Calculated properties

Task: estimate the PBE result for L10 PdZn(101) surface (P4/mmm) (8.9 Å thick film) (remark: doubtful).
Answer: average DOS within approximately ±0.2 eV of the Fermi level 0.304 states/eV per atom

Q: What does PBEsol give for Li2SnGeN2O2 (Pc)?
A: The mean Sn–neighbor distance (4 nearest neighbors) is 2.032 Å and the mean Ge–neighbor distance (4 nearest neighbors) is 1.845 Å.

Q: What does PBEsol give for the (10-10) surface of LiTlGe (P63mc) (7.8 Å film)?
A: The WF is 3.40 eV.

Experimentally, YTaO4 (phase not stated) has an optical gap of 5.1 eV (undoped, absorption and luminescence spectra).
Task: estimate the PBE result for H substituting for O (site 2 of 4) in YTaO4 (P21) (1 in 16).
Answer: computed maximum gap around the Fermi energy 3.147 eV and computed energy gap between occupied and unoccupied states 0.000 eV

Q: What does PBE+D3(BJ) give for AlIn₃Sb₂Bi₂ (Fmm2)?
A: The lattice constant a is 9.569 Å, the cell length b is 9.595 Å, the unit-cell parameter c is 9.673 Å, the ρ is 7.724 g/cm^3, the mean nearest-neighbour distance is 2.934 Å and the average interlayer spacing is 4.837 Å.

Q: What does optB88-vdW give for a 2D sheet of ZrTe₂ (P3̄m1) (1 layer thick)?
A: The average DOS within approximately ±0.2 eV of the Fermi level is 0.332 states/eV per atom.

Experimentally, ZrO2 (P21/c) has a volume of 11.73 Å³/atom (298 K, diffraction).
Q: What does rigid-ion Morse (force field) give for ZrO2 (Pnma)?
A: The average volume per atom is 11.9 Å^3/atom.

Task: estimate the PET-MAD-S 1.6 (machine-learned potential) result for ordered W₀.₇₅Mo₀.₂₅Si₂ (Immm).
Answer: lowest zone-center optical phonon frequency (negative if imaginary) 167.5 cm⁻¹